Calculated properties

At the DFT-PBEsol level, ordered Mg<sub>0.75</sub>Zn<sub>0.25</sub>Se in #121 shows a hole eff. mass (directional harmonic avg.) of 0.420 m0, a G<sub>VRH</sub> of 17.28 GPa, a Hill Young's modulus E<sub>H</sub> of 46.61 GPa, a C<sub>11</sub> of 64.82 GPa and a C<sub>12</sub> of 44.43 GPa.
According to DFT-r2SCAN, GaAl7N8 in Cmmm has a cell length a of 5.742 Å, a b of 16.24 Å, a c-axis length of 2.871 Å, a crystal density of 4.598 g/cm³, an average nearest-neighbor distance of 2.011 Å and a d<sub>min</sub>(Al–first shell) of 1.997 Å.
According to DFT-PBEsol, ordered LiTe<sub>0.5</sub>S<sub>1.5</sub> in #9 has a calculated smallest direct gap of 1.467 eV. As measured, LiTe0.5S1.5 (P21/c) has an optical gap of 1.95 eV (at an unstated temperature, from the optical absorption spectrum).
According to DFT-r2SCAN, Cu<sub>3</sub>HfSe<sub>4</sub> in #215 has an E<sub>form</sub> of -0.6 eV atom⁻¹.
According to PET-OMat-S (machine-learned potential), NaCd2GaSe4 in I-4 has a minimum optical phonon frequency ω<sub>min</sub> at the Γ point (imaginary modes negative) of 44.72 cm-1.
At the DFT-r2SCAN level, NiNb<sub>5</sub> in #123 shows a density of electronic states g(E) within roughly 0.2 eV on either side of the Fermi level of 1.143 states/eV per atom.
At the DFT-r2SCAN level, Al<sub>2</sub>AgO<sub>3</sub>I in #8 shows an average distance from the O site to its first coordination shell of 2.021 Å.
According to rev-vdW-DF2, AlCuTi<sub>4</sub>N<sub>2</sub> in #187 has a density of electronic states g(E) within roughly 0.2 eV on either side of the Fermi level of 0.610 states/eV per atom.
According to MACE-MPA-0 (machine-learned potential), Sr6ZrO8 in Fm-3m (+4.5% uniaxial strain along [111]) has an elastic strain energy of 14.12 meV atom⁻¹ and a uniaxial stress σ (positive in tension) of 5.668 GPa.
At the DFT-PBEsol level, LaAuZnGa2 in I-4m2 shows an E<sub>form</sub> of -0.6 eV atom⁻¹.
At the DFT-r2SCAN level, GaCaBa in #2 shows a density of electronic states g(E) within roughly 0.4 eV on either side of the Fermi level of 0.711 states/eV per atom.
At the DFT-HSE06 level, In3BN2P2 in P-4m2 (-0.75% biaxial strain in the (001) plane) shows a calculated VBM–CBM gap of 0.0 eV.
At the HSE12s level, YMg<sub>5</sub> in #65 (under +3.6% shear between [001] and [100]) shows a density of electronic states g(E) within roughly 0.2 eV on either side of the Fermi level of 0.482 states/eV per atom, an elastic strain energy of 3.505 meV atom⁻¹ and a shearing stress (τ) of 1.254 GPa.
According to r2SCAN+rVV10, MoO<sub>2</sub>Br<sub>2</sub> in #9 has a cell length a of 15.43 Å, a b of 3.911 Å, a c-axis length of 7.645 Å, a crystal density of 4.273 g/cm³, an average nearest-neighbor distance of 2.019 Å and a lattice angle β of the conventional cell of 104.2 degrees. As measured, MoO2Br2 (Cc) has a = 15.223, b = 3.906, c = 7.711 Å (295 K, on the paper's own axes).
At the DFT-PBEsol level, SnCaSr in #62 shows a highest Γ-point phonon frequency of the simulation cell of 188.0 cm-1.
According to DFT-HSE06, AlAu<sub>3</sub> in #166 has a volume per atom of 17 Å^3/atom.